optPBE-vdW gives LaZn2Al2 intermetallic (P4/mmm, #123) (constrained to the SrZn2Al2 lattice) (remark: without LO-TO splitting) a highest-frequency Γ mode without LO–TO splitting of 263 1/cm. HSE06 predicts that lithium strontium silver oxide (LiSr2AgO4) (P4/mmm, #123) (+3% [001] uniaxial strain) (remark: without LO-TO splitting) has a highest-frequency Γ mode without LO–TO splitting of 608 1/cm. MACE-MPA-0 (machine-learned potential) predicts that sodium cobalt tin iodide (Na2CoSnI6) (R3, #146) (remark: without LO-TO splitting) has a highest-frequency Γ mode without LO–TO splitting of 124 1/cm. LDA gives GeN (Pnnm, #58) (remark: without LO-TO splitting) a highest-frequency Γ mode without LO–TO splitting of 863 1/cm. PBEsol gives Ba4BiAsO8 (Cmmm, #65) (-1.5% [100] uniaxial strain) (remark: without LO-TO splitting) a highest-frequency Γ mode without LO–TO splitting of 665 1/cm. PBEsol predicts that strontium magnesium oxide (SrMg3O4) (Cmmm, #65) (remark: without LO-TO splitting) has a highest-frequency Γ mode without LO–TO splitting of 574 1/cm. PBEsol gives ordered Ge0.6Si0.4 (R-3m, #166) ((0001)-plane biaxial strain: +4.5%, cell clamped out of plane) (remark: without LO-TO splitting) a highest-frequency Γ mode without LO–TO splitting of 413 1/cm. PET-MAD-S 1.6 (machine-learned potential) gives SrMgNI (P-3m1, #164) (remark: without LO-TO splitting) a highest-frequency Γ mode without LO–TO splitting of 475 1/cm. BLYP+D3 gives ordered Cs0.5K0.5Br (R-3m, #166) (under an applied pressure of 3 GPa) (remark: without LO-TO splitting) a highest-frequency Γ mode without LO–TO splitting of 143 1/cm. HISS predicts that B2 PdAl (Pm-3m) (+2.4% biaxial strain in the (001) plane) (remark: doubtful: the k-mesh, or the interpolation on it, may be too coarse; without LO-TO splitting) has a highest-frequency Γ mode without LO–TO splitting of 220 1/cm. r2SCAN predicts that AcBr2I (Cmcm, #63) (remark: without LO-TO splitting) has a highest-frequency Γ mode without LO–TO splitting of 145 1/cm. r2SCAN gives Cd2OSe (P3m1, #156) (under an applied pressure of 1 GPa) (remark: without LO-TO splitting) a highest-frequency Γ mode without LO–TO splitting of 418 1/cm. r2SCAN gives CdTlP3O6 (R3, #146) (remark: without LO-TO splitting) a highest-frequency Γ mode without LO–TO splitting of 1086 1/cm. HSE06 gives Pb3Si2C3 (Fmm2, #42) (remark: without LO-TO splitting) a highest-frequency Γ mode without LO–TO splitting of 916 1/cm. PET-OMat-S (machine-learned potential) gives copper zinc lead selenide (Cu2ZnPbSe4) (I-4, #82) (remark: without LO-TO splitting) a highest-frequency Γ mode without LO–TO splitting of 194 1/cm. CHGNet 0.3.0 (machine-learned potential) gives vanadium lead oxide (VPbO2) (R-3m, #166) (+3% strain along [1-100], no Poisson relaxation) (remark: without LO-TO splitting) a highest-frequency Γ mode without LO–TO splitting of 503 1/cm. rigid-ion Morse (force field) gives wurtzite ZnO (P63mc) (-1% uniaxial strain along [1-100]) (remark: without LO-TO splitting) a highest-frequency Γ mode without LO–TO splitting of 661 1/cm. In experiments on ZnO (P63mc), the highest zone-centre phonon is 552 cm⁻¹ (the silent B1 mode, at 10 K, by inelastic neutron scattering, on a single crystal). PBEsol predicts that Mg3Cu2In intermetallic (P4/mmm, #123) (-1.5% (001) biaxial strain) (remark: doubtful: the k-mesh, or the interpolation on it, may be too coarse; without LO-TO splitting) has a highest-frequency Γ mode without LO–TO splitting of 265 1/cm. MACE-MPA-0 (machine-learned potential) gives Lu2CuAl3 (Cm) (remark: without LO-TO splitting) a highest-frequency Γ mode without LO–TO splitting of 332 1/cm. EAM (force field) gives Ti2TaMo3 intermetallic (P3m1, #156) (remark: without LO-TO splitting) a highest-frequency Γ mode without LO–TO splitting of 314 1/cm. r2SCAN+D3(BJ) gives TaWSe3S (Pm, #6) (+1.5% (001) biaxial strain) (remark: without LO-TO splitting) a highest-frequency Γ mode without LO–TO splitting of 360 1/cm. r2SCAN+rVV10 predicts that tin indium telluride (SnIn4Te7) (P-3m1, #164) (remark: without LO-TO splitting) has a highest-frequency Γ mode without LO–TO splitting of 158 1/cm. MACE-MPA-0 (machine-learned potential) predicts that Nb2Ru3Co intermetallic (R-3m, #166) (remark: without LO-TO splitting) has a highest-frequency Γ mode without LO–TO splitting of 273 1/cm. r2SCAN predicts that ordered GaP0.2As0.8 (I-4, #82) (remark: without LO-TO splitting) has a highest-frequency Γ mode without LO–TO splitting of 353 1/cm. LDA predicts that Pb3SnSe3Te (R3m, #160) (remark: without LO-TO splitting) has a highest-frequency Γ mode without LO–TO splitting of 154 1/cm. BEEF-vdW predicts that K2CdSiSe4 (I-42m) (remark: without LO-TO splitting) has a highest-frequency Γ mode without LO–TO splitting of 381 1/cm. r2SCAN predicts that rubidium barium tantalum oxide (RbBa2TaO5) (Immm, #71) (+0.8% (010) biaxial strain) (remark: without LO-TO splitting) has a highest-frequency Γ mode without LO–TO splitting of 677 1/cm. r2SCAN gives iridium carbide (IrC) (P63/mmc, #194) (remark: without LO-TO splitting) a highest-frequency Γ mode without LO–TO splitting of 116 1/cm. PET-MAD-S 1.6 (machine-learned potential) predicts that ordered Mg0.25Cd0.25Hg0.5S (Pm, #6) (remark: without LO-TO splitting) has a highest-frequency Γ mode without LO–TO splitting of 339 1/cm. HSE06 gives TiTa2SiC4 (P3m1, #156) (remark: doubtful; without LO-TO splitting) a highest-frequency Γ mode without LO–TO splitting of 738 1/cm. HSE06 gives Cs2K2Cd4AsP3 (Cm) (at 0.5 GPa) (remark: without LO-TO splitting) a highest-frequency Γ mode without LO–TO splitting of 302 1/cm. PBEsol predicts that zinc tin oxide (ZnSn2O5) (Cmcm, #63) (remark: without LO-TO splitting) has a highest-frequency Γ mode without LO–TO splitting of 723 1/cm.